(100)-oriented B₂CNi₂Y surface in No. 139, 5.3 Å thin film by r2SCAN meta-GGA => work function 4.06 eV
(001)-oriented Au surface, 22.4 Å thin film by r2SCAN meta-GGA => work function 5.09 eV [expt.: work function = 5.47 eV (fcc, single crystal, (001) face)]
Mo-Fe compound Mo₂Fe, film, in (001) orientation,, t_film ≈ 13 Å, surface ∥ parent {110}_cubic by PW91 => work function 4.96 eV
W, film, in (110) orientation,, roughly 11 angstroms thick by RPBE => work function 4.63 eV
(010)-oriented ordered Mg₀.₂₅Cd₀.₇₅S surface in No. 11, 5.7 Å thin film by DFT (PBEsol) => work function 4.79 eV
hafnium zirconium niobium nitride (HfZrNbN₃) in No. 44, (010) face, 4.5 Å thin film by DFT (PBEsol) => work function 2.83 eV
Zr-Ga compound ZrGa₂ in No. 65, (010) face, 19.5 Å thin film by vdW-DF-C09 => work function 3.79 eV
L10 PdPt in P4/mmm, (101) surface, 9.1 Å film by DFT (PBE) => work function 5.45 eV
(010)-oriented CoGeNiSi surface in No. 11, 4.9 Å thin film by DFT-LDA => work function 4.69 eV
WGe2 in I4/mmm, (100) surface, 5.0 Å film by r2SCAN meta-GGA => work function 4.82 eV
ruthenium oxide (RuO₂) in No. 136, (100) face, 11.2 Å thin film by DFT-LDA => work function 5.95 eV [expt.: RuO2 (tetragonal, P42/mnm): work function = 5.2 eV]
(110)-oriented beta′-CuZn surface, 8.4 Å thin film by DFT (PBE) => work function 4.56 eV
GeSb₂Se₄ in No. 160, 2D slab, 2 monolayers by r2SCAN meta-GGA (remark: doubtful) => work function 4.48 eV
Ti3CN2 in Immm, (001) surface, 13.6 Å film by DFT (PBE) => work function 2.95 eV
La-Y-Al compound LaYAl₆ in No. 187, (112̄0) face, 6.4 Å thin film by DFT (PBEsol) => work function 3.61 eV
(001)-oriented Li surface in No. 225, 12.9 Å thin film by DFT (PBE) => work function 3.18 eV [expt.: Li (Im-3m): work function = 2.93 eV]
WMoN in I41md, (110) surface, 7.5 Å film by DFT (PBEsol) => work function 4.35 eV
tantalum nitride (TaN), film, in (101̄0) orientation,, thickness ~8 Å, Mo replacing the outermost Ta atoms by DFT (PBE) => work function 4.09 eV
tantalum rhodium telluride (TaRhTe₄) in No. 31, 2D slab, 2 monolayers by PBE+D3(BJ) => work function 4.44 eV
TiSnS2Se2 in Pm, sheet, 1 layer by PBE+D3(BJ) (remark: doubtful) => work function 5.67 eV
nickel silicide (NiSi) in No. 59, (001) face, 14.0 Å thin film by DFT (PBEsol) => work function 4.60 eV [expt.: NiSi (Pnma): work function = 4.82 eV]
CoFe in Cmmm, (100) surface, 7.0 Å film by r2SCAN meta-GGA => work function 3.83 eV
NbW in Cmmm, (010) surface, 11.2 Å film by DFT-LDA => work function 4.87 eV
Ni2MnGa in I4/mmm, (100) surface, 7.5 Å film by DFT-LDA => work function 4.52 eV